First-principles data

- InMnO₃ (space group P6₃/mmc, No. 194), -2.4% biaxial strain parallel to (0001): PBE+U (remark: not the ground state) magnetization M 0.80 μB per atom
- ZrGeO₄ (space group Cmmm, No. 65): rigid-ion Morse (force field) (remark: without LO-TO splitting) highest optical phonon frequency at Γ 956 cm-1; vs expt.: ZrGeO4 (I41/a): highest zone-centre phonon = 802 cm⁻¹ (powder, Raman spectroscopy)